First-principles data

Task: estimate the PBE+U result for Li5Cu2Ni5O12 in C2.
Answer: formation enthalpy -1.44 eV per atom

Task: estimate the SevenNet-l3i5 (machine-learned potential) result for GaSbTe3 in Cc.
Answer: minimum optical phonon frequency ω_min at the Γ point (imaginary modes negative) 32.11 cm-1

Q: What does PBEsol give for PbAl2HfO6 in R32?
A: The calculated min. direct gap is 3.132 eV.

Q: What does PBEsol give for HfNi5 in F-43m (applied [110]–[001] shear of +3%)?
A: The energy difference ΔE with respect to the unstrained lattice is 3.633 meV per atom and the shear stress is 3.272 GPa.

Task: estimate the HSE06@PBE result for GaAlTeO6 in P-42_1m.
Answer: calculated min. direct gap 3.002 eV

Task: estimate the r2SCAN result for nickel selenide in P4/nmm.
Answer: density of electronic states g(E) within roughly 0.2 eV on either side of the Fermi level 1.288 states/eV per atom and avg. Fermi velocity vF 2.930 10⁵ m/s

Task: estimate the PBEsol result for Co9PtNi2 in P4/mmm (biaxially strained by +3% in the (001) plane).
Answer: magnetic moment per atom 1.37 Bohr magnetons per atom

Task: estimate the PBE result for Fe8Co7Ni in P4/mmm (biaxially strained by +2% in the (001) plane).
Answer: magnetic moment per atom 2.19 Bohr magnetons per atom

Q: What does PBEsol give for Co3Ni4Cu3 in P3m1 (biaxially strained by -2% in the (0001) plane)?
A: The a is 2.418 Å, the c-axis length is 20.48 Å, the ρ_calc is 9.646 g/cm3, the average nearest-neighbour interatomic distance is 2.414 Å, the distance from cobalt to the closest atom in its first coordination shell is 2.398 Å and the longest Co bond length in the first coordination shell is 2.533 Å.

Task: estimate the GFN1-xTB (tight binding) result for Al3P2As in P3m1.
Answer: K0 69 GPa

Q: What does r2SCAN give for Na4Mn3FeO8 in P2/m?
A: The calculated band gap on the k-point mesh, which may exceed the true gap (0 if below 0.1 eV) is 0.99 eV.

Task: estimate the revPBE+D3(BJ) result for Ga2SeS in P-6m2 (under uniaxial strain of +2% in the [1-100] direction, other dimensions fixed).
Answer: electron band mass 0.16 m_e

Q: What does PBEsol give for NaTiNI in R3m?
A: The density of electronic states g(E) within roughly 0.2 eV on either side of the Fermi level is 0.441 states/eV per atom, the avg. Fermi velocity vF is 1.861 10⁵ m/s, the near-EF spin polarization is 9.93 % and the highest spin moment of any atom is 0.512 μB.

Q: What does PBEsol give for bismuth chromite in R32 ([0001] axis strained uniaxially by -2%)?
A: The a is 5.643 Å, the c-axis length is 13.65 Å, the ρ_calc is 8.178 g/cm3, the average nearest-neighbour interatomic distance is 2.064 Å, the distance from bismuth to the closest atom in its first coordination shell is 2.269 Å and the longest Bi bond length in the first coordination shell is 2.469 Å.
When unstrained BiCrO3 (perovskite, C2/c) is measured, the density is 8.715 g/cm³ (from unit-cell volume).

Task: estimate the LAK result for rock-salt BaSe in Fm-3m.
Answer: volume 38.2 Å³/atom
Measurements on it find a volume of 35.94 Å³/atom (diffraction).

Task: estimate the PBEsol result for IrMnSb in F-43m (lattice parameters set to NiMnSb values).
Answer: density of electronic states g(E) within roughly 0.2 eV on either side of the Fermi level 0.337 states/eV per atom, avg. Fermi velocity vF 4.984 10⁵ m/s, near-EF spin polarization 99.71 %, isotropic shear modulus μ (Hill approximation) 44.94 GPa, E_Hill 127.7 GPa and C11 319.6 GPa